First-principles data

| Crystal | Space group | Case | Method | Remark | Result | lab value |
|---|---|---|---|---|---|---|
| ZrScCu2Si2 | P21/m | 1 + 1 superlattice | PET-OMat-S (machine-learned potential) | - | E_form -0.66 eV/atom | - |
| Pb₃SnSe₂S₂ | Pmm2 | 1 + 1 superlattice | WC | doubtful | computed electronic band gap 0.00 eV | - |
| AlGaTe3 | Imm2 | 1 + 1 superlattice | WC | - | CBM effective mass 0.30 m0 | - |
| KRbCu₂C₄ | P4/mmm | 1 + 1 superlattice | hybrid DFT (HSE06) | - | density 2.537 g cm⁻³; mean distance to the closest neighbouring atom 1.887 angstrom; unit cell dimension a 4.449 angstrom; unit cell dimension c 9.910 angstrom; average bond length from Rb to its 8 closest atoms 3.207 angstrom; average bond length from K to its 8 closest atoms 3.207 angstrom | - |
| GeP | - | atomically thin sheet, two layers, turned 180°, P over Ge | DFT (r2SCAN) | - | ionization potential (IP) 5.49 eV | - |
| MgGa2Se4 | P-42m | - | WC | doubtful | orientationally averaged effective hole mass (harmonic average) 0.815 m0 | - |
| VMo2 | P-3m1 | - | DFT (PBEsol) | - | density of electronic states g(E) within roughly 0.4 eV on either side of the Fermi level 0.608 states/eV per atom; modulus of rigidity (Hill average) 108.5 GPa; modulus of elasticity (Hill average) 285.4 GPa; elastic tensor component C11 391.5 GPa; elastic tensor component C12 177.5 GPa; elastic tensor component C13 198.5 GPa | - |
| SnGeSe₄ | P222₁ | 2 + 2 superlattice | PBEsol+D3(BJ) | doubtful | orientationally averaged effective hole mass (harmonic average) 0.452 m0 | - |
| ZrTiTe4 | C2/m | - | DFT-LDA | - | density of electronic states g(E) within roughly 0.4 eV on either side of the Fermi level 0.483 states/eV per atom | - |
| CsCl-type RhIn | Pm-3m | - | DFT-LDA | - | volume per atom 15.8 A^3/atom | volume = 16.32 Å³/atom (diffraction) |
| BiSbNb₂O₈ | Cm | 2 + 2 superlattice | M06 | - | threshold energy for strong absorption (10 per micrometer) 5.002 eV; reflectance at 589 nm 15.62 %; RI at 589 nm 2.307; extinction coefficient at 589 nm 0.000; RI at 193 nm 2.832; extinction coefficient at 193 nm 1.250 | - |
| Ti₄Zn₂ON | C2/m | 2 + 2 superlattice | DFT (PBEsol) | - | E_form -1.33 eV/atom | - |